Computed values

ScFeC2 [Amm2, orthorhombic], biaxially strained by -0.8% in the (001) plane | r2SCAN+SOC | density of states within about 0.2 eV of the Fermi energy 0.434 states/eV per atom | largest atomic spin magnetic moment 1.548 μB | largest absolute orbital contribution to an atom's magnetic moment 0.033 μB
anti-CdI2-type dititanium monoxide | DFT-HSE06 | density of states within about 0.2 eV of the Fermi energy 0.227 states/eV per atom | Fermi-surface average of v_F 6.009 10⁵ m/s
ordered Hg0.5Zn0.5PbSe0.5Te1.5 [Pmm2, orthorhombic] | DFT-HSE06 | calculated direct band gap 0.846 eV
TiPdGeSi [Pmn2_1, orthorhombic], in the TiNiGeSi lattice | DFT-r2SCAN | density of states within about 0.2 eV of the Fermi energy 0.297 states/eV per atom
Sn5C3Ge2 [P3m1, trigonal], +1.12% shear deformation between [1-100] and [11-20] | PET-OMAD-S (machine-learned potential) | strain energy E_s 0.282 meV atom⁻¹ | σ_shear 0.372 GPa
In5AlAs3Sb3 [Amm2] | AM05 (remark: doubtful: it includes the strain energy of another functional's geometry) | formation enthalpy 0.0 eV atom⁻¹
AgCu6 [R-3m, rhombohedral] | DFT-r2SCAN | formation enthalpy 0.1 eV atom⁻¹
RuCuAl [Imma], +1% uniaxial strain along [001], other dimensions held | DFT-r2SCAN | net magnetization 0.3 μB per atom
Ca2Zn4AlSn3 [C222] | SG4 (remark: doubtful) | density of states within about 0.2 eV of the Fermi energy 0.235 states/eV per atom
BaSrO4 [C2/m] | SevenNet-0 (machine-learned potential) | B_0 55 GPa
cotunnite hafnium(IV) oxide, biaxially strained by +3% in the (001) plane | DFT-r2SCAN | longest center-to-vertex distance in the Hf coordination polyhedron 2.564 angstrom | strain component in the direction normal to (001) -2.490 %
indium monobromide (InBr) [Pm-3m, cubic] | evGW@r2SCAN | calculated direct band gap 2.452 eV [lab value: InBr (Cmcm): smallest direct gap 2.33 eV (2 K, polarised reflection)]
Hf4PtPd [P4/mmm, tetragonal] | DFT-PBEsol | volume 19 Å3/atom
Zr3NbAl2N2 [P3m1, trigonal] | DFT-PBEsol | volume 16 Å3/atom
Mg2Fe2Ge2N [C2/m, monoclinic], biaxially strained by +1% in the (010) plane | PET-MAD-S 1.6 (machine-learned potential) | volume 14 Å3/atom
CoAu3Sn4 [P-3m1, trigonal] | DFT-PBEsol | volume 21 Å3/atom
Pb2Se3 [C2/c, monoclinic] | DFT-r2SCAN (remark: doubtful: it includes the strain energy of another functional's geometry) | formation enthalpy -0.4 eV atom⁻¹
TiAgGa [P63/mmc], +0.5% biaxial strain in the (0001) plane | DFT-PBEsol | volume 16 Å3/atom
MnFe2Si [Fm-3m, cubic], biaxially strained by +1.5% in the (001) plane | MS-B86bl | volume 11 Å3/atom [lab value: unstrained MnFe2Si (Fm-3m): volume 10.92 Å³/atom (diffraction)]
MoSTe [P6_3mc, hexagonal] | r2SCAN+rVV10 | volume 21 Å3/atom
FeCoIn [P6_3/mmc, hexagonal] | LDA (VWN) | density of states within about 0.2 eV of the Fermi energy 0.897 states/eV per atom | spin polarization around the Fermi energy -36.21 % | largest atomic spin magnetic moment 2.516 μB
In3Ga4N4As3 [R3m, rhombohedral] | DFT-r2SCAN | formation enthalpy -0.1 eV atom⁻¹
Y2ScBiS6 [C2/m, monoclinic], in the Y2LuScS6 lattice | AK13 | CBM effective mass 0.53 m_e
Co2AgCu2In [P3m1, trigonal] | DFT-PBEsol | density of states within about 0.2 eV of the Fermi energy 1.103 states/eV per atom | spin polarization around the Fermi energy -63.48 % | largest atomic spin magnetic moment 1.121 μB
C10H14FeN4O12 [P-1, triclinic], P = 4 GPa | r2SCAN+rVV10 | volume 8 Å3/atom [lab value: C10H14FeN4O12 (P-1) at ambient pressure: volume 9.23 Å³/atom (292 K, diffraction)]
Mn2FePtNi8 [Cm], -1.6% biaxial strain in the (100) plane | DFT-PBEsol | net magnetization 1.2 μB per atom
PbSr2RhO5 [Immm] | OFR2 (remark: doubtful: the average over energy may be far from the value at the Fermi level itself, and can even change the other way) | density of states within about 0.2 eV of the Fermi energy 0.385 states/eV per atom
YSc2Al2N5 [R3m], -3% biaxial strain in the (0001) plane | DFT-PBEsol | volume 10 Å3/atom
LuAgPb [P63mc] | DFT-r2SCAN | formation enthalpy -0.4 eV atom⁻¹
Li2CdSn [Fm-3m, cubic] | DFT-PBEsol | volume 18 Å3/atom
Nb3Si [I-4, tetragonal] | optB88-vdW | density of states within about 0.4 eV of the Fermi energy 0.836 states/eV per atom
La2C2N4O [C2/c, monoclinic] | DFT-r2SCAN | calculated direct band gap 3.898 eV